{"formula": "wolframite-type magnesium molybdate", "case": "-2.4% biaxial strain in the (001) plane", "xc": "PBEsol", "atomic volume [Å3/atom]": 10.5, "observed": "unstrained MgMoO4 (C2/m): volume = 13.23 Å³/atom (293 K, diffraction)"}
{"formula": "As2Se3", "sg": "P-3m1", "case": "at 4 GPa", "xc": "r2SCAN+D3(BJ)", "lowest zone-center optical phonon frequency (negative if imaginary) [cm⁻¹]": 74.58}
{"formula": "orthorhombic RhNiAl2 intermetallic", "sg": "Pmma", "xc": "PBEsol", "lowest zone-center optical phonon frequency (negative if imaginary) [cm⁻¹]": 79.64, "dimensionless electron–phonon coupling λel-ph": 0.285, "electronic MFP λe (T = 300 K) [nm]": 18.35}
{"formula": "hexagonal calcium lutetium sulfide (CaLuS2)", "sg": "P63/mmc", "xc": "PET-OMAD-S (machine-learned potential)", "Voigt–Reuss–Hill shear modulus [GPa]": 34.80, "Hill-averaged Young's modulus [GPa]": 89.61, "second-order elastic constant C11 [GPa]": 104.5, "second-order elastic constant C12 [GPa]": 51.09, "second-order elastic constant C13 [GPa]": 50.64, "second-order elastic constant C33 [GPa]": 119.6}
{"formula": "trigonal Ni3Ga2Zn intermetallic", "sg": "P-3m1", "xc": "r2SCAN", "density of electronic states g(E) within roughly 0.2 eV on either side of the Fermi level [states/eV per atom]": 0.483, "unscreened plasma energy averaged over polarisation directions [eV]": 6.995, "ħω_p,ab [eV]": 7.050, "intraband plasma frequency ωp (E ∥ c) [eV]": 6.885, "direction-averaged resistivity scaling figure of merit (ρ0λ) [10⁻¹⁶ Ω m²]": 7.049, "basal-plane ρλ [10⁻¹⁶ Ω m²]": 6.945}
{"formula": "NbPt", "sg": "Amm2", "xc": "PBEsol", "atomic volume [Å3/atom]": 16.1}
{"formula": "monoclinic CaSnAs2O8", "sg": "C2/m", "xc": "PBEsol", "Debye characteristic temperature from elastic data [K]": 409.6}
{"formula": "Ba2CuPtGe6", "sg": "Amm2", "xc": "PBEsol", "calculated bandgap energy [eV]": 0.00}
{"formula": "monoclinic zirconium vanadium chromium germanide (Zr4V3CrGe4)", "sg": "C2/m", "case": "at 15 GPa", "xc": "optPBE-vdW", "density of electronic states g(E) within roughly 0.4 eV on either side of the Fermi level [states/eV per atom]": 0.496}
{"formula": "monoclinic cesium silver thallium chloride (CsAg2TlCl4)", "sg": "P2/m", "xc": "r2SCAN", "CBM effective mass [m_e]": 0.52}
{"formula": "tetragonal YHfCu intermetallic", "sg": "P4/nmm", "xc": "r2SCAN", "mass per unit volume [g/cm^3]": 8.251, "avg. NN distance rNN [Å]": 2.680, "lattice parameter a [Å]": 4.476, "c [Å]": 6.648, "avg. NN distance at the Hf site (4 neighbors) [Å]": 2.667}
{"formula": "tetragonal barium lead oxide (BaPb3O4)", "sg": "I4mm", "case": "-0.75% uniaxial strain along [100]", "xc": "r2SCAN", "remark": "without LO-TO splitting", "highest-frequency Γ mode without LO–TO splitting [cm⁻¹]": 472}
{"formula": "monoclinic ordered MgSn0.5Ge0.5O3", "sg": "C2/m", "xc": "r2SCAN", "maximum zone-centre phonon frequency ω_max of the modelled cell [cm⁻¹]": 715.0}
{"formula": "tetragonal ZnAl2SiN4", "sg": "I-42m", "xc": "PBEsol", "calculated bandgap energy [eV]": 3.22}
{"formula": "monoclinic ordered Al0.5In1.5SiS", "sg": "C2", "xc": "DSH", "calculated smallest direct gap [eV]": 1.633}
{"formula": "LaNiP", "sg": "I41md", "xc": "LDA", "E_form [eV per atom]": -1.23}
{"formula": "tetragonal AgCo2Al3 intermetallic", "sg": "P4/mmm", "xc": "PET-OMat-S (machine-learned potential)", "second-order elastic constant C44 [GPa]": 71.81, "polycrystalline Poisson's ratio ν (Hill average)": 0.288, "longitudinal wave velocity of the polycrystalline aggregate [km/s]": 5.794, "S-wave velocity of the polycrystalline material [km/s]": 3.163, "Debye characteristic temperature from elastic data [K]": 443.6}
{"formula": "hexagonal CSi3", "sg": "P-6m2", "case": "+2.25% biaxial strain in the (0001) plane, other dimensions held", "xc": "MEAM (force field)", "lowest zone-center optical phonon frequency (negative if imaginary) [cm⁻¹]": -93.28}
{"formula": "rhombohedral ordered Cd0.6Hg0.4Te", "sg": "R3m", "xc": "Stillinger-Weber (force field)", "Voigt–Reuss–Hill shear modulus [GPa]": 17.56, "Hill-averaged Young's modulus [GPa]": 46.30, "second-order elastic constant C11 [GPa]": 68.16, "second-order elastic constant C12 [GPa]": 30.86, "second-order elastic constant C13 [GPa]": 28.48, "second-order elastic constant C33 [GPa]": 70.38}
{"formula": "HfAlSe", "sg": "P4/nmm", "xc": "HSE06", "density of electronic states g(E) within roughly 0.2 eV on either side of the Fermi level [states/eV per atom]": 0.252}
{"formula": "monoclinic tin silicide (Sn5Si7)", "sg": "Cm", "case": "at 3 GPa", "xc": "SG4", "atomic volume [Å3/atom]": 25.5}
{"formula": "rhombohedral Sn4PN7", "sg": "R3", "xc": "PBEsol", "E_form [eV per atom]": 0.34}
{"formula": "orthorhombic Ta3TiCo2 intermetallic", "sg": "Fmm2", "xc": "PBEsol", "atomic volume [Å3/atom]": 14.8}
{"formula": "CdBe7S5Se3", "sg": "P3m1", "case": "+1.5% biaxial strain in the (0001) plane, other dimensions held", "xc": "PBEsol", "calculated smallest direct gap [eV]": 2.080}